Task: estimate the optB86b-vdW result for Tb3Fe5O12 garnet.
Answer: V/N 11.8 Å3/atom
When Tb3Fe5O12 (Ia-3d) is measured, the volume is 12.02 Å³/atom (diffraction).